First-principles data

PBE+U predicts that VTaK2O6 in Amm2 (remark: doubtful) has a hole effective mass mh* harmonically averaged over directions of 1.553 m_0.

PBE0@PBE predicts that ordered Sn0.5Si0.5O2 in P6_3mc has a calculated band gap of 5.7 eV.

DFT-r2SCAN gives cubic zirconium mononitride (remark: without LO-TO splitting) a top zone-centre optical mode of 488 1/cm.

DFT (LDA) gives indium monosulfide (InS) in I4/mcm a calculated band gap of 0.0 eV. When InS (β, orthorhombic, Pnnm) is measured, the band gap is 2.07 eV (indirect).

r2SCAN+rVV10 gives Ag3Co3Fe2 in P4mm (-0.75% [001] uniaxial strain) a calculated band gap of 0.0 eV.

PET-OMat-S (machine-learned potential) predicts that GaAl4Sb5 in Cm has a formation energy of -0.1 eV/atom.

PBE+D3(BJ) gives Bi2TeSe in P3m1 a formation energy of -0.3 eV/atom.

DFT-r2SCAN gives ZnSiN2 in R-3m (+1.8% shear strain between [0001] and [11-20]) (remark: doubtful) a hole effective mass mh* harmonically averaged over directions of 0.661 m_0.

PBE+D3(BJ) predicts that W3NbSe8 in Imm2 (-2% equibiaxial strain in (010)) has an E_strain of 12.07 meV atom⁻¹ and an average in-plane stress (σxx + σyy)/2 (tensile > 0) of -4.866 GPa.

SevenNet-0 (machine-learned potential) gives Hf3SrBa2O9 in P4/mmm an atomic volume of 15 Å3/atom.

DFT-PBE predicts that Cu5AgNiPt in Pmm2 (uniaxial strain ∥ [001]: +1.5%, transverse dimensions constant) has a mean density of states in a window of roughly ±0.2 eV centred on EF of 0.489 states/eV per atom, an E_strain of 1.638 meV atom⁻¹ and a uniaxial stress (+ tensile, − compressive) of 2.513 GPa.

DFT-PBE predicts that AlIn5Li6 in P3m1 has a mean density of states in a window of roughly ±0.4 eV centred on EF of 0.191 states/eV per atom.

MACE-MPA-0 (machine-learned potential) gives FeCoSi4 in Fd-3m a VRH shear modulus G of 41.91 GPa, a Young's modulus (Voigt–Reuss–Hill average) of 115.9 GPa, a max. Γ phonon freq. (computed cell) of 327.8 1/cm and a total energy with respect to the R-3m-ordered phase of 2.899 meV atom⁻¹.

DFT-PBE predicts that ScYLa2O6 in Pm (remark: doubtful) has a hole effective mass mh* harmonically averaged over directions of 2.667 m_0.

r2SCAN+rVV10 predicts that Pt2Cu in I4/mmm has a calculated band gap of 0.0 eV.

HSE06@PBE gives PdCs3F5 in P4/mbm a calculated smallest direct gap of 4.485 eV.

DFT-PBEsol predicts that beta-germanium(IV) nitride in P6_3/m (-1.2% equibiaxial strain in (0001)) has an atomic volume of 12 Å3/atom.

DFT-PBE predicts that ZrHfSrEuO6 in F-43m (external pressure of 4 GPa) has a net magnetization of 0.7 Bohr magnetons per atom.

DFT-PBEsol gives Ga3NAs2 in I-4m2 an elastic constant C44 of 58.58 GPa, a ν (Hill average) of 0.274, a Vickers hardness (empirical model) of 7.254 GPa, a longitudinal sound velocity vl (polycrystalline) of 5.233 km s⁻¹, a speed of sound (shear waves, polycrystal) of 2.921 km s⁻¹ and a θD^el of 367.2 K.

r2SCAN+D3(BJ)-ATM predicts that Cu2S in P43212 has a calculated band gap of 0.9 eV. Experimentally, Cu2S (chalcocite, P21/c) has a band gap of 1.2 eV (direct).

DFT-PBEsol predicts that CuZr3 in Pm-3m has a mean density of states in a window of roughly ±0.2 eV centred on EF of 1.211 states/eV per atom and an avg. Fermi velocity vF of 3.013 10⁵ m/s.

HSEsol predicts that an isolated sheet of SnGeBi4Te8 (uniaxial strain εyy = -1%, y in-plane and ⊥ shortest lattice vector) (remark: doubtful) has an EA of 4.9 eV.

DFT-PBE predicts that t-tellurium (+2% biaxial strain in (0001), no Poisson relaxation) (remark: without LO-TO splitting) has a top zone-centre optical mode of 132 1/cm. Experiment gives unstrained Te (crystalline tellurium, P3121) a highest zone-centre phonon of 142 cm⁻¹ (Raman scattering).

PBE+U predicts that NaMgCrF6 in P321 has a net magnetization of 0.3 Bohr magnetons per atom.